First-principles data

WNbSe₄ [#10] / rVV10 / DOS within ~0.2 eV of E_F 0.523 states/eV per atom / Hill shear modulus 25.09 GPa / isotropic Young's modulus in the Voigt–Reuss–Hill (VRH) scheme 63.30 GPa / Poisson's ratio (Voigt–Reuss–Hill average) 0.261
chalcopyrite AlAgTe₂, uniaxially strained by -1.6% along [110] / Hartree-Fock / theoretical band gap 8.03 eV [measured: unstrained AlAgTe2 (I-42d): band gap = 2.27 eV (300 K, room-temperature measurement quoted from Tell et al.)]
AlCuRh₂ [#99] / HISS / average volume per atom 12.9 Å³ per atom
Zn₂HgCdTe₄ [#111] / Stillinger-Weber (force field) / bulk modulus K 47 GPa
Al₄P₂AsSb [#25], under an applied pressure of 2 GPa / optB88-vdW / theoretical band gap 0.60 eV
SnGeSTe [#6], biaxially strained by -0.5% in the (100) plane / rev-vdW-DF2 / strain-induced change in total energy 0.226 meV/atom / mean biaxial stress (tension positive) -0.271 GPa
Hg₂Be₂STe₃ [#25], (001)-plane biaxial strain: -3%, cell clamped out of plane / r2SCAN (remark: without LO-TO splitting) / ω_max(Γ) 520 cm-1
GaCdPdBa [#160], +2% strain along the [0001] axis, no transverse cell relaxation / PET-OMAD-S (machine-learned potential) (remark: without LO-TO splitting) / ω_max(Γ) 174 cm-1
GaNbO4 [F-43m] / r2SCAN (remark: without LO-TO splitting) / ω_max(Γ) 1031 cm-1
AgPdZn₃ [#15], under an applied pressure of 5 GPa / PBEsol / average volume per atom 13.9 Å³ per atom
InTi₃N₂ [#194] / PBEsol / average volume per atom 12.4 Å³ per atom
Sr2Pb [Fm-3m] / r2SCAN / average volume per atom 43.7 Å³ per atom [measured: Sr2Pb (Pnma): volume = 38.47 Å³/atom (diffraction)]
Rh₂IrW [#63] / PBEsol / theoretical band gap 0.00 eV
Li₂KSb [#160] / PBEsol (remark: without LO-TO splitting) / ω_max(Γ) 399 cm-1
A15 HgZr₃ / PBEsol / ρ 9.380 g/cc / average nearest-neighbor distance ⟨d_NN⟩ 2.840 Å / lattice parameter a 5.517 Å / mean distance d_avg of the 12 nearest atoms from the Hg site 3.084 Å [measured: a = 5.558 Å (cubic, X-ray diffraction)]
tetragonal rutile VO₂, uniaxially strained by -1% along [110] / PBEsol / average volume per atom 9.5 Å³ per atom [measured: unstrained VO2 (P42/mnm): volume = 9.77 Å³/atom (diffraction)]
ordered HfS₁.₅Se₀.₅ [#6], biaxially strained by -1.5% in the (100) plane / HSE06+D3 / minimum optical phonon frequency ω_min at the Γ point (imaginary modes negative) 59.60 cm-1
wurtzite-derived BeSiN₂, biaxially strained by +0.8% in the (001) plane / PBEsol / low-frequency dielectric constant 8.9
Rb3NaAuICl2 [Pm], +0.75% shear strain between [100] and [010] / PBEsol / strain-induced change in total energy 0.037 meV/atom / shear stress 0.046 GPa
ZnSrO₂ [#166], biaxially strained by -2.4% in the (0001) plane / rigid-ion Morse (force field) (remark: doubtful: it relaxed to a cell whose proportions differ from the given one's by over 8%) / average volume per atom 18.9 Å³ per atom [measured: unstrained ZnSrO2 (Pnma): volume = 13.90 Å³/atom (diffraction)]
GaSF [#160], under an applied pressure of 8 GPa / r2SCAN+D3(BJ) (remark: without LO-TO splitting) / ω_max(Γ) 658 cm-1
TaLaSr₂O₆ [#148] / B3LYP / minimum optical phonon frequency ω_min at the Γ point (imaginary modes negative) 69.99 cm-1
Ca₂SrO₃ [#164], under an applied pressure of 3 GPa / PBEsol / low-frequency dielectric constant 15.7
Ta₂Hf₂CN₂ [#44] / HSE06 / bulk modulus K 268 GPa
Ag₂Y₃Sc [#123] / SG4 / average volume per atom 24.7 Å³ per atom
AuTa₂ [#69] / HSE06 / E_form -0.12 eV atom⁻¹
SnCdK₂S₄ [#121] / PBEsol / minimum optical phonon frequency ω_min at the Γ point (imaginary modes negative) 66.81 cm-1 / average electronic part of the relative permittivity 5.138 / orientationally averaged refractive index in the long-wavelength limit 2.267 / birefringence (n_e − n_o) 0.310
Al₃As₂Sb [#119], biaxially strained by +1.5% in the (110) plane / HSE06 / theoretical min. direct gap 1.754 eV
ZnCuIrCa [#160] / r2SCAN / average volume per atom 19.5 Å³ per atom
LuInGa2N4 [P3m1], on the lattice of ScInGa2N4 / HSE06 / theoretical min. direct gap 2.089 eV
Sr₂LiNa₃Se₄ [#8] / PBEsol / average volume per atom 26.2 Å³ per atom
In₃MgSr₂ [#8] / r2SCAN / intrinsic resistivity at 300 K 38.6 μΩ·cm